Sr2RuNbO6 [P4/mmm], +1% uniaxial strain along [001]
functional: DFT (PBEsol)
magnetic moment: 0.08 μB per atom

monoclinic NiAlF₅ [C2/m, No. 12], -1.6% biaxial strain in the (001) plane
functional: PBEsol+U
magnetic moment: 0.00 μB per atom

fcc cobalt, +1.5% uniaxial strain along [111], other dimensions held
functional: DFT (PBE)
magnetic moment: 1.67 μB per atom
experimental value: unstrained Co (fcc, Fm-3m): saturation moment per atom 1.7 μB (bulk phase value)

tetragonal MnFe₃ [P4/mmm, No. 123]
functional: DFT (LDA)
magnetic moment: 1.71 μB per atom

tetragonal TiNbO₄ [P4̄m2, No. 115]
functional: DFT (r2SCAN)
magnetic moment: 0.17 μB per atom

orthorhombic SrCr₃O₇ [Pmmn, No. 59]
functional: DFT (r2SCAN)
magnetic moment: 0.55 μB per atom

CaMnO2 [I41/amd]
functional: BLYP
magnetic moment: 0.00 μB per atom

tetragonal Co₃Ni₃Cd₂C₂ [P4mm, No. 99], +1.5% biaxial strain in the (110) plane
functional: DFT (LDA)
magnetic moment: 0.00 μB per atom

Ni [Fm-3m]
functional: DFT (PBE)
magnetic moment: 0.63 μB per atom
experimental value: saturation moment per atom 0.6 μB (bulk)

monoclinic Li₄RuMnO₆ [C2, No. 5]
functional: PBE+U
magnetic moment: 0.08 μB per atom

trigonal copper gallium oxide [P3m1, No. 156], at 2 GPa
functional: DFT (PBE)
magnetic moment: 0.04 μB per atom

tetragonal TaVO₄ [P4̄2₁m, No. 113], spins ferromagnetic
functional: r²SCAN+rVV10
magnetic moment: 0.33 μB per atom

trigonal HfZrCrN₃ [P3m1, No. 156]
functional: AM05
magnetic moment: 0.00 μB per atom

rhombohedral MnP₂FeO₆ [R3, No. 146]
functional: DFT (PBEsol)
magnetic moment: 0.10 μB per atom

VCo2Ge [Fm-3m]
functional: DFT (PBEsol)
magnetic moment: 0.65 μB per atom

C15 YFe₂, -4.5% biaxial strain in the (111) plane, other dimensions held
functional: DFT (PBE)
magnetic moment: 0.92 μB per atom
experimental value: unstrained YFe2 (Fd-3m): saturation moment per atom 1 μB (10 K, saturation magnetisation)

orthorhombic RbVWO₆ [Ima2, No. 46]
functional: PBE+U
magnetic moment: 0.00 μB per atom

orthorhombic CoPt₂Ni [Pmmm, No. 47]
functional: revTPSS
magnetic moment: 0.86 μB per atom

cubic Cs₃CoF₆ [Fm3̄m, No. 225]
functional: WC
remark: not the ground state
magnetic moment: 0.40 μB per atom

Rb3Co2Nb3O12 [P-62m]
functional: DFT (r2SCAN)
magnetic moment: 0.00 μB per atom

tetragonal CoTaO₄ [I4₁md, No. 109]
functional: DFT (r2SCAN)
magnetic moment: 0.00 μB per atom

hexagonal Cr₃Fe₃Sn₂ [P6̄m2, No. 187], +1% uniaxial strain along [0001]
functional: vdW-DF-cx
magnetic moment: 0.88 μB per atom

cubic iron [P4₁32, No. 213]
functional: DFT (PBEsol)
magnetic moment: 1.62 μB per atom
experimental value: Fe (phase not stated): saturation moment per atom 2.22 μB (bulk crystalline)

rock-salt europium monoxide, -0.5% uniaxial strain along [111]
functional: LAK
magnetic moment: 3.50 μB per atom
experimental value: unstrained EuO (NaCl type, Fm-3m): saturation moment per atom 3.4 μB (0 K)

hexagonal Lu₂CoIn₃ [P6₃/mmc, No. 194], spins ferromagnetic
functional: DFT (PBEsol)
magnetic moment: 0.02 μB per atom

L10 NiFe [P4/mmm, No. 123]
functional: DFT (r2SCAN)
magnetic moment: 1.75 μB per atom
experimental value: Fe0.5Ni0.5 (alloy, Fm-3m): saturation moment per atom 1.65 μB (magnetisation)

Cr4MnFeB4 [P4/m], on the lattice of Mo4MnFeB4
functional: DFT (r2SCAN)
magnetic moment: 0.76 μB per atom

monoclinic Li₂Fe₃SbO₈ [Cc, No. 9]
functional: PBE+U
magnetic moment: 0.00 μB per atom

MnNi4Co5 [P3m1], +3% uniaxial strain along [1-100]
functional: DFT (PBEsol)
magnetic moment: 0.93 μB per atom

trigonal AgCdNiF₆ [P3̄1c, No. 163]
functional: PBE+U
magnetic moment: 0.33 μB per atom

cubic PdFe [Pm3̄m, No. 221]
functional: DFT (PBEsol)
remark: not the ground state
magnetic moment: 1.70 μB per atom
experimental value: PdFe (disordered fcc, Fm-3m): saturation moment per atom 1.5 μB (298 K, atomically disordered)

rhombohedral Fe₃TeO₆ [R3, No. 146]
functional: DFT (PBEsol)
magnetic moment: 0.41 μB per atom